LDA gives orthorhombic Zn2CdSe3 in Imm2, #44 a theoretical energy band gap of 0.86 eV.

r2SCAN predicts that Ca2S5O in C2 (remark: doubtful) has an average high-frequency dielectric constant of 4.985 and a direction-averaged n(0) of 2.233.

SG4 gives trigonal NiS2 in P-3m1, #164 (lattice parameters set to NiSe2 values) a theoretical energy band gap of 0.00 eV. Experimentally, unstrained NiS2 (vaesite, Pa-3) has a band gap of 0.27 eV (300 K, approximate value).

B3LYP gives trigonal Ga2BP3 in P3m1, #156 (uniaxial strain ∥ [0001]: +2.4%, transverse dimensions constant) a theoretical lowest direct band-gap energy E_dir of 2.192 eV.

HSE06 predicts that Cu3Au-type Pt3V (uniaxial strain ∥ [111]: +2%, transverse dimensions constant) (remark: doubtful) has a magnetic moment per atom of 0.32 μB/atom. As measured, unstrained Pt3V (Cu3Au type, Pm-3m) has a saturation moment per atom of 0.0253 μB (atomically ordered).

r2SCAN predicts that tetragonal AgCo3Ru2 in P4/mmm, #123 has a V/N of 13.1 Å3/atom.

HSE06 gives triclinic Au2SbAsS4 in P1, #1 (-3% (010) biaxial strain, out-of-plane dimension fixed) a theoretical energy band gap of 1.62 eV.

PET-OMat-S (machine-learned potential) gives tetragonal Al5CuHf in P4/mmm, #123 (remark: without LO-TO splitting) a maximum zone-center phonon frequency (no LO-TO splitting) of 322 1/cm.

WC gives SrO2 in Cmcm (-2% uniaxial strain along [100]) a theoretical energy band gap of 2.64 eV.

HSE06 gives orthorhombic Hf3BN2 in Immm, #71 (under biaxial strain of -2.25% in the (001) plane) a DOS within ~0.2 eV of EF of 0.182 states/eV per atom, a strain energy per atom of 22.59 meV per atom and an avg. in-plane stress (+ = tension) of -13.47 GPa.

PBEsol gives orthorhombic Cu2AgAsS4 in Pmn21, #31 a ΔEf of -0.20 eV atom⁻¹.

r2SCAN gives rhombohedral MoMnF6 in R-3, #148 a crystal density of 3.997 g/cc, an average nearest-neighbor distance of 1.986 Å, a lattice parameter along the a axis of 5.210 Å, a lattice parameter c of 14.04 Å and an average Mo-site bond length (6 nearest neighbors) of 1.975 Å.

PBEsol gives In3Al4P4Sb3 in R3m a V/N of 25.9 Å3/atom.

HSE06 gives tetragonal NbTiO4 in I-4m2, #119 (uniaxial [001] strain of +2%) a DOS within ~0.2 eV of EF of 0.137 states/eV per atom, a spin polarisation near the Fermi level of 67.58 %, a largest on-site spin moment of 0.640 Bohr magnetons, a strain energy per atom of 1.957 meV per atom and a uniaxial normal stress (compression negative) of 2.538 GPa.

PBEsol gives Cs2MoOCl5 in I4mm a Debye temperature from elastic wave velocities of 140.0 K.

PBEsol predicts that rock-salt ZnO in Fm-3m, #225 (remark: without LO-TO splitting) has a maximum zone-center phonon frequency (no LO-TO splitting) of 236 1/cm. Experimentally, ZnO (P63mc) has a highest zone-centre phonon of 551.7 cm⁻¹ (single crystal, 10 K, inelastic neutron scattering).